Benchmark for antifluorite Rb2Te (Fm-3m)

Lattice constant a: calculated: GGA-PBE 8.605 Å; r²SCAN 8.558 Å; GGA-PBEsol 8.438 Å | lab: 8.49 Å (powder)